Simulation summary

| Crystal | Space group | System | Functional | Remark | Result | experimental value |
|---|---|---|---|---|---|---|
| Cu3Al2InO6 | C2/m | - | DFT (PBEsol) | - | heat of formation -1.76 eV per atom | - |
| Sn2GeSi | P-4m2 | neutral Si vacancy, 32-atom cell | DFT (r2SCAN) | - | mean radial shift ⟨Δr⟩ of the defect's first neighbours (negative if inward) -0.463 Å; largest displacement of a host atom 0.473 Å | - |
| NaBiS2 | Fdd2 | (010) surface, 8.8 Å film | HSE06@PBE | - | electron affinity 3.66 eV | - |
| D022 VPd3 | - | (100) surface, 5.7 Å film | PBE+rVV10L | - | E_vac − EF 4.68 eV | - |
| Mg2PBr | R3m | (11-20) surface, 4.2 Å film | DFT (PBE) | - | ⟨dNN⟩ 2.449 Å; slab thickness between the outermost nuclei 2.865 Å; min. internuclear distance 2.382 Å | - |
| ordered PtGe0.5Si0.5 | Pmn21 | Ge-site Al, 1 in 8 | PET-OMAD-S (machine-learned potential) | - | substitution energy -1.02 eV | - |
| Si5C3Ge2 | C2 | (100) surface, 11.4 Å film | DFT (r2SCAN) | doubtful: the cells may differ in a second way, such as a distortion that only some of them made, so their differences needn't come from the stated change | ionization potential 4.70 eV | - |
| ordered GaAs0.5P0.5 | Cm | (010) surface, 11.7 Å film | HSE06@PBE | - | computed band gap 1.89 eV | bulk GaAs0.5P0.5 (alloy, F-43m): band gap = 2.0 eV (300 K) |